According to DFT-r2SCAN, ZnSnSb2 (space group I-42d) (at 2 GPa) has a cell volume per atom of 30.4 Å³/atom.
At the PET-MAD-S 1.6+D3(BJ) (machine-learned potential) level, ordered Ga0.25Al0.75N (space group P3m1) (+0.8% uniaxial strain along [0001]) shows a cell volume per atom of 10.6 Å³/atom.
According to PET-OMat-S (machine-learned potential), LiPd4CuAl2 (space group R-3m) has a cell volume per atom of 13.8 Å³/atom.
According to DFT-r2SCAN, simple cubic elemental antimony has a cell volume per atom of 29.4 Å³/atom. In the lab, it shows a volume of 31.55 Å³/atom (diffraction).